With vdW-DF-cx, we obtain for Rb2ZrF6 in P-3m1 an enthalpy of formation of -3.49 eV atom⁻¹.
Calculations on defect chalcopyrite ZnGa2Se4 in I-4 with vdW-DF2 yield an enthalpy of formation of -0.64 eV atom⁻¹.
Calculations on B2 nickel monoaluminide with GGA-PBE yield an enthalpy of formation of -0.66 eV atom⁻¹. Experiment gives it a formation enthalpy of -117.6 kJ/mol, or -0.60927 eV/atom (298 K, solid alloy from solid Ni and Al).
Calculations on Ti2GeC MAX phase with vdW-DF-cx yield an enthalpy of formation of -0.92 eV atom⁻¹.
Calculations on α-titanium carbosilicide with revPBE+D3 yield an enthalpy of formation of -0.94 eV atom⁻¹.
Calculations on TlHgCl3 in Pnma with rev-vdW-DF2 yield an enthalpy of formation of -0.91 eV atom⁻¹.
Calculations on cubic columbium carbide with SCAN yield an enthalpy of formation of -0.60 eV atom⁻¹. In experiments on it, the formation enthalpy is -140.4 kJ/mol (298 K).
Calculations on MoF5 in C2/m with SCAN yield an enthalpy of formation of -2.69 eV atom⁻¹. When it is measured, the formation enthalpy is -1387 kJ/mol (alkaline hydrolysis calorimetry).